How well do first-principles methods describe Ag2PbGeS4 (Ama2)?

### Band gap
| source | value | notes |
|---|---|---|
| HSE06@PBE | 2.33 eV | calculated |
| PBEsol | 0.00 eV | calculated |
| DD-r²SCANH with spin-orbit coupling | 1.98 eV | calculated |
| optB88-vdW | 1.40 eV | calculated |
| HSE06 | 2.31 eV | calculated |
| PBE | 0.00 eV | calculated |
| mBJ | 2.04 eV | calculated |
| LDA | 1.21 eV | calculated |
| r²SCAN | 1.72 eV | calculated |
| an optimally tuned hybrid with spin-orbit coupling | 1.98 eV | calculated |
| experiment | 1.82 eV | absorption onset |
| experiment | 1.68 eV | orthorhombic |